Calculated properties

BaSc24S25 in I4/m, no. 87 by r2SCAN -> magnetic moment 0.00 μB/atom
orthorhombic LaScO3 in Pnma, no. 62 by HSE06 -> magnetic moment 0.00 μB/atom
AgBi2TaTe2O10 in P-1, no. 2 by HSE06 -> magnetic moment 0.00 μB/atom
PbH6C2P2O6 in P6_3, no. 173 by r²SCAN+rVV10 -> magnetic moment 0.00 μB/atom
Pd2O3 in Cmmm, no. 65 by r2SCAN (remark: the magnetic order is undecided) -> magnetic moment 0.03 μB/atom
Mn3Fe9Si4 in Amm2, no. 38 by r2SCAN -> magnetic moment 1.87 μB/atom; vs expt.: Fe2.25Mn0.75Si (alloy, Fm-3m): saturation moment per atom 0.65 μB (saturation magnetization)
FeVO4 in P-1 by r²SCAN+U -> magnetic moment 0.00 μB/atom
La4Ru12Rh3As49 in R-3 by r2SCAN -> magnetic moment 0.00 μB/atom
Ti4Ta2Sn3C4 in P-6m2, no. 187 by LDA -> magnetic moment 0.00 μB/atom
CaTa2O6 in Pm-3 by r²SCANh -> magnetic moment 0.00 μB/atom
CaHf2N3 in Fddd, no. 70 by r2SCAN -> magnetic moment 0.00 μB/atom
Ba4TiBi4 in C2/c by r²SCAN+rVV10 -> magnetic moment 0.00 μB/atom
La2PdO4 in I4_1/acd, no. 142 by HSE06 -> magnetic moment 0.00 μB/atom
Y3InAs2Te2 in P3m1, no. 156 by r2SCAN -> magnetic moment 0.00 μB/atom
SnBiSbTe in R3m, no. 160 by r²SCAN+rVV10 -> magnetic moment 0.00 μB/atom
RbLiO2 in P21/m by r2SCAN -> magnetic moment 0.00 μB/atom
K3ScF6 in Ia-3, no. 206 by r2SCAN -> magnetic moment 0.00 μB/atom
Ho2OCl3 in C2/m, no. 12 by r²SCAN+rVV10 (remark: 4f moments left out) -> magnetic moment 0.00 μB/atom
Lu2S3 in Ia-3, no. 206 by r2SCAN -> magnetic moment 0.00 μB/atom
Ba8Bi4Sc3GaO24 in Pm-3m, no. 221 by r2SCAN -> magnetic moment 0.00 μB/atom
Ti2Fe2NiSi in Cmcm by r2SCAN -> magnetic moment 0.34 μB/atom
wolframite-type InVO4 by r²SCAN+rVV10 -> magnetic moment 0.00 μB/atom
Be2GaSi2N5 in C2221 by r2SCAN -> magnetic moment 0.00 μB/atom
Mo13N24 in C2/m, no. 12 by r²SCAN+rVV10 -> magnetic moment 0.00 μB/atom
Ti4Sn11MoO32 in Fmmm, no. 69 by r²SCANh (remark: the magnetic order is undecided) -> magnetic moment 0.04 μB/atom
Li3AgIn4S8 in P-4 by r2SCAN -> magnetic moment 0.00 μB/atom
Ta3Au2C2 in R-3m, no. 166 by r2SCAN -> magnetic moment 0.00 μB/atom
Au4AlO2 in R-3m, no. 166 by r2SCAN -> magnetic moment 0.00 μB/atom
MgTe2O5 in Pbcn, no. 60 by r2SCAN -> magnetic moment 0.00 μB/atom
LaSc12Zr3N16 in I4/mmm, no. 139 by r2SCAN -> magnetic moment 0.00 μB/atom
MgTa2F12 in I41/amd by r2SCAN -> magnetic moment 0.00 μB/atom
NaBaLaWO6 in Pnnn, no. 48 by r2SCAN -> magnetic moment 0.00 μB/atom